First-principles data

HfNi₄S₄ in I4̄2m (biaxial ε_∥ = -0.5%, (110) plane) was studied in DFT (r2SCAN), where its average volume per atom equals 16.4 Å3/atom.

MnCo2Ga3 in P4/mmm was studied in PET-OMat-S (machine-learned potential), where its average volume per atom equals 12.5 Å3/atom.

Within hybrid DFT (HSE06), TaNb₆WC₄ in P3m1 (biaxial ε_∥ = +1%, (0001) plane) is found to have an average volume per atom of 13.9 Å3/atom.

NiCuAl₂ in P4/mmm (biaxial ε_∥ = +1%, (001) plane) was studied in optB88-vdW, where its average volume per atom equals 12.7 Å3/atom.

Within DFT (r2SCAN), Rh₂Al₃ in P3̄m1 is found to have an average volume per atom of 15.3 Å3/atom.

Experimentally, unstrained Bi2GeO5 (Cmc21) has a volume of 14.46 Å³/atom (diffraction). Bi₂GeO₅ in Cmc2₁ (biaxial ε_∥ = +3%, (001) plane) was studied in MACE-MPA-0 (machine-learned potential), where its average volume per atom equals 16.1 Å3/atom.

TiCoRhSi in Cmmm (at 10 GPa) was studied in DFT-PBEsol, where its average volume per atom equals 12.0 Å3/atom.

AgS₂TaO₇ in Cmcm (biaxial ε_∥ = +1.6%, (100) plane) was studied in PET-OMat-S+D3(BJ) (machine-learned potential), where its average volume per atom equals 14.1 Å3/atom.

Within r2SCAN+rVV10, Sn₃Te₄ in R3̄m (biaxial ε_∥ = +0.75%, (0001) plane) is found to have an average volume per atom of 33.2 Å3/atom.

Within DFT-PBEsol, Fe2Pd2Ni3 in C2/m is found to have an average volume per atom of 12.0 Å3/atom.

Within r2SCAN+rVV10, Pb₅GeO₈ in P1̄ (biaxial ε_∥ = -1%, (001) plane) is found to have an average volume per atom of 15.8 Å3/atom.

HfPtO₄ in Cmmm (initial symmetry P2/m) was studied in r2SCAN+D3(BJ), where its average volume per atom equals 11.6 Å3/atom.

Zr₂Te in Cmcm (biaxial ε_∥ = -1.5%, (010) plane) was studied in MACE-MPA-0 (machine-learned potential), where its average volume per atom equals 21.6 Å3/atom.

C₇H₈O₂Te in P1̄ (2 GPa) was studied in rVV10, where its average volume per atom equals 9.5 Å3/atom.

HfTa in Pm3̄m was studied in DFT (LDA), where its average volume per atom equals 18.7 Å3/atom.

La₃Zn₂N₃P₂ in I4/mmm was studied in DFT-PBEsol, where its average volume per atom equals 16.6 Å3/atom.